When FeRh₅Ga₄ (P4/mmm) is calculated with r2SCAN, the incompressibility is 212 GPa.
We ran r2SCAN on Sr₃Lu₄O₉ (R32) and found that its incompressibility is 126 GPa.
We ran r²SCAN+rVV10 on Ca₂In₂S₅ (P-3m1) and found that its hydrogenic donor binding energy is 34.7 meV, its donor Bohr radius is 19.9 Å and its effective static dielectric constant seen by a point charge is 10.6.
When interstitial Fe in ThUCu4Si4 (P4/mmm) is calculated with r2SCAN, the interstitial iron binding energy is -1.24 eV, the relaxation volume of one Fe interstitial is 9.5 Å^3 and the change in total magnetic moment of the cell on adding one Fe atom is 1.94 μ_B.
When C₂O₃F₂ (P2₁2₁2₁) is calculated with r²SCAN+rVV10, the shear modulus is 4 GPa and the elastic modulus is 12 GPa.
We ran HSE06 (on a learned potential's structures, which DFT didn't relax again where its forces were small, with any size correction from that potential's own relaxations, and in HSE06's lattice) on trimanganese tellurate (R-3) and found that its HSE06 diffusion barrier for interstitial copper along the most favourable path is 0.455 eV.
We ran r²SCAN+rVV10 on a (010)-oriented surface of CaLa₂PtO₆ (P2₁/c) and found that its surface formation energy is 1.58 J/m^2.
We ran r2SCAN on tetragonal spinel MnV₂O₄ (I4₁/amd) and found that its maximum local moment m_max is 3.91 μ_B, its saturation magnetisation μ_0M_s is 0.15 T and its min(E_non-FM) − EFM is -48 meV per magnetic atom. In the lab, MnV2O4 (Fd-3m) shows an ordered moment of 4.2 μB (for Mn, roughly, at 5 K, by neutron diffraction, on a powder). In the lab, MnV2O4 (spinel, Fd-3m) shows a saturation moment per atom of 0.3 μB.
When a (301)-oriented surface of Rb₂HgSnTe₄ (I-42m) is calculated with r²SCAN+rVV10, the surface formation energy is 0.37 J/m^2.
We ran r2SCAN on Ir₄Zn₃Si (I4/mmm) and found that its volume is 13.3 A^3/atom.
We ran the study of a defect (r²SCAN+rVV10, against HSE06's band edges, with one trapped carrier's self-interaction removed) on an interstitial gold atom (Auᵢ) in ordered MgTe₀.₅Se₀.₅ (R3m) and found that its defect formation energy E_f (EF at midgap, most favorable chemical potentials) is 1.28 eV and its midgap interstitial formation energy E_form relative to the elemental phase is 1.28 eV.
When CaV2O6 (C2/m) is calculated with r2SCAN, the ρ is 3.10 g cm⁻³, the energy relative to competing phases is -15 meV atom⁻¹ and the cohesive energy Ec is 5.97 eV atom⁻¹.
We ran r2SCAN on Ta6MoFe (Pm-3) and found that its ρ is 15.00 g cm⁻³, its energy relative to competing phases is 107 meV atom⁻¹, its cohesive energy Ec is 7.24 eV atom⁻¹ and its electronic density of states at the Fermi level N(EF) is 0.99 per eV per atom.
We ran r2SCAN on CuNi2O4 (C2/m) and found that its net magnetization is 0.14 μ_B/atom.
We ran r2SCAN on ScAgGe (P6₃/mmc) (NM calculation) and found that its volume is 18.4 A^3/atom.
When AgNb2Se4 (P3m1) is calculated with r²SCAN+rVV10, the E_form is -0.83 eV atom⁻¹.